First-principles data

PBE predicts that V_Cu⁰ in orthorhombic WMoCuAl5 (Cmmm) (32-atom supercell, +1.5% in-plane biaxial strain, (110)-oriented in the ordered crystal's frame) has a DOS within ~0.4 eV of E_F of 0.212 states/eV per atom. PBE predicts that Pt3Zn2Ni (C2/m) has a DOS within ~0.4 eV of E_F of 0.665 states/eV per atom, a spin polarisation near the Fermi level of -27.82 %, a maximum spin magnetic moment on a single atom of 0.524 μB and a PtZn–PtNi mixing energy (P4/mmm endmembers as reference) of 4.581 meV per atom. PBE predicts that As_Mg⁰ (site 1 of 7) in orthorhombic Mg10InAs (Amm2) (supercell size: 36 atoms) has a DOS within ~0.4 eV of E_F of 0.363 states/eV per atom. r2SCAN predicts that orthorhombic LaTiSi2 (Pmc2_1) has a DOS within ~0.4 eV of E_F of 0.717 states/eV per atom. PBEsol gives B substituting for C (site 2 of 2) in Si2CGe (P3m1) (12.5% B) a DOS within ~0.4 eV of E_F of 0.152 states/eV per atom. PBEsol gives Zr_Sc in hexagonal ScOs2 (P6_3/mmc) (x_Zr = 25%) a DOS within ~0.4 eV of E_F of 0.917 states/eV per atom. r2SCAN predicts that Ta5NbN6 (Pm) has a DOS within ~0.4 eV of E_F of 0.102 states/eV per atom. PBE predicts that V_Sc⁰ in orthorhombic ScNbB2 (Pmn2_1) (supercell size: 32 atoms) has a DOS within ~0.4 eV of E_F of 0.562 states/eV per atom. optB88-vdW gives As_C (site 2 of 3) in monoclinic Ge5C3 (Cm) (x_As = 11.1%) a DOS within ~0.4 eV of E_F of 0.173 states/eV per atom. vdW-DF-cx predicts that SnSi4CGe4 (Cm) has a DOS within ~0.4 eV of E_F of 0.110 states/eV per atom. PBE predicts that trigonal Sn2Si3Ge4C (P3m1) has a DOS within ~0.4 eV of E_F of 0.205 states/eV per atom. r2SCAN+SOC predicts that a neutral V vacancy in C15 TaV2 (Fd-3m) (24-atom cell) has a DOS within ~0.4 eV of E_F of 1.095 states/eV per atom. PBEsol gives rhombohedral K2Bi3Pb (R-3m) (remark: doubtful: the k-mesh, or the interpolation on it, may be too coarse) a DOS within ~0.4 eV of E_F of 0.378 states/eV per atom. PBE predicts that Si4GeSn3 (P2) has a DOS within ~0.4 eV of E_F of 0.078 states/eV per atom, a G_H of 37.97 GPa, a Hill-averaged Young's modulus of 93.61 GPa, a polycrystalline Poisson's ratio ν (Hill average) of 0.233 and a Vickers hardness predicted by an empirical model of 5.733 GPa. PBEsol predicts that NiIn2O4 spinel has a DOS within ~0.4 eV of E_F of 0.429 states/eV per atom, a spin polarisation near the Fermi level of -99.09 % and a maximum spin magnetic moment on a single atom of 1.557 μB. PBEsol gives hexagonal WCr2P3 (P-6m2) a DOS within ~0.4 eV of E_F of 0.549 states/eV per atom. When NaMnP (P4/nmm) is measured, the ordered moment is 3.63 μB (for Mn, at 15 K, by neutron diffraction). r2SCAN predicts that tetragonal NaMnP (P4/nmm) has a DOS within ~0.4 eV of E_F of 0.539 states/eV per atom, a spin polarisation near the Fermi level of -20.33 % and a maximum spin magnetic moment on a single atom of 1.931 μB. LDA gives monoclinic HfW2ZrSi4 (Pm) a DOS within ~0.4 eV of E_F of 0.509 states/eV per atom. PBEsol gives Zn substituting for Pd (4-fold site) in Pd2Si (P31m) (1 in 18) a DOS within ~0.4 eV of E_F of 0.160 states/eV per atom. LDA predicts that Ga_Cd in trigonal CdNiS2 (P3m1) (x_Ga = 25%) (remark: doubtful: the average over energy may be far from the value at the Fermi level itself, and can even change the other way) has a DOS within ~0.4 eV of E_F of 0.790 states/eV per atom and a spin polarisation near the Fermi level of -24.86 %. PBE predicts that Ti_Mo⁰ in hexagonal TiMoN2 (P-6m2) (supercell size: 36 atoms) has a DOS within ~0.4 eV of E_F of 0.354 states/eV per atom. r2SCAN gives V_Pb⁰ (next to 1 C) in trigonal Pb3C2Ge (P3m1) (supercell size: 24 atoms) a DOS within ~0.4 eV of E_F of 0.276 states/eV per atom. PBE gives NbPbS2 (P63/mmc) a DOS within ~0.4 eV of E_F of 0.331 states/eV per atom. PBE gives O_N (site 2 of 2) in monoclinic Ta5NbN3 (Cm) (1-in-9 replacement) a DOS within ~0.4 eV of E_F of 0.414 states/eV per atom.